How well do first-principles methods describe C3H6AgClN4 (Pnma)?

Volume. Calculations give 10.7 Å³/atom with r2SCAN+rVV10. Measurements give 11.16 Å³/atom (100 K, diffraction).